DFT results

Calculations on In3Tl3AlAs7 [#160] with MACE-MPA-0 (machine-learned potential) yield an average volume per atom of 29 Å3/atom. With PET-OMAD-S (machine-learned potential), we obtain for aluminum thiophosphate [#82] (-3% biaxial strain in the (001) plane) an average volume per atom of 21 Å3/atom. Experimentally, unstrained AlPS4 (P222) has a volume of 23.99 Å³/atom (diffraction).